formula & space group & case & experimental value & functional & remark & highest zone-center phonon frequency [cm⁻¹] \\
\hline
S2 Sn1 Te2 Ti1 & P3m1 & lattice parameters set to ZrSnS$_{2}$Te$_{2}$ values & - & r2SCAN+D3(BJ) & without LO-TO splitting & 301 \\
Al1 In3 P4 & P-43m & - & - & r2SCAN & without LO-TO splitting & 394 \\
Br1 Cs1 F6 & R-3m & biaxial ε$_{∥}$ = +1.5%, (11-20) plane & unstrained Br1 Cs1 F6 (R-3): highest zone-centre phonon 562 cm⁻¹ (powder, Raman) & HISS+SOC & without LO-TO splitting & 620 \\
Rb2LiBi & Cmcm & - & - & PET-OMat-S (machine-learned potential) & without LO-TO splitting & 392 \\
B2 Re1 & R-3m & - & - & PBEsol & without LO-TO splitting & 888 \\
O2 Te1 & Fdd2 & - & O2 Te1 (alpha-O2 Te1 tetragonal, P41212): highest zone-centre phonon 784 cm⁻¹ (single crystal, polarized Raman) & r2SCAN & doubtful: it relaxed to a cell whose proportions differ from the given one's by over 8%; without LO-TO splitting & 762 \\
Br6 Li2 P1 Rb1 & R-3 & - & - & PBEsol & without LO-TO splitting & 349 \\
Ti3 W5 & Pmm2 & - & - & PBEsol & without LO-TO splitting & 331 \\
C1 Ge3 & R3m & - & - & PET-OMat-S (machine-learned potential) & without LO-TO splitting & 594 \\
Ba1 Ca1 Se2 & P6$_{3}$/mmc & - & - & PBEsol & without LO-TO splitting & 241 \\
In1 Lu1 O2 Y1 & I4mm & - & - & HSE06 & without LO-TO splitting & 573 \\
Co1 Ru3 & C2/m & - & - & HSE12s & without LO-TO splitting & 244 \\
Ag2 Au2 In1 Sb1 & P-4m2 & - & - & PET-OMAD-S (machine-learned potential) & without LO-TO splitting & 149 \\
Ag1 Cl4 Cu3 & I-42m & biaxial ε$_{∥}$ = -0.8%, (001) plane & - & HSE06 & without LO-TO splitting & 226 \\
HfGeSi2O8 & Immm & - & - & r2SCAN & without LO-TO splitting & 938 \\
Hg4 Mg1 Se1 Te4 & Imm2 & - & - & PET-OMat-S (machine-learned potential) & without LO-TO splitting & 246 \\